First-principles data

- lutetium copper sulfide LuCuS2 (Cm): r²SCAN cell volume per atom 19.7 Å³/atom; vs observed: LuCuS2 (Pnma): volume 20.06 Å³/atom (diffraction)
- Sc2RhIr4AlB2 (P2/m): r²SCAN ΔH_f -1.01 eV atom⁻¹
- LuMgBC2 (P4/nmm): r²SCAN cell volume per atom 13.9 Å³/atom
- sodium tin sulfide Na2SnS3 (Cmc2_1): r2SCAN+rVV10 magnetization M 0.00 μB per atom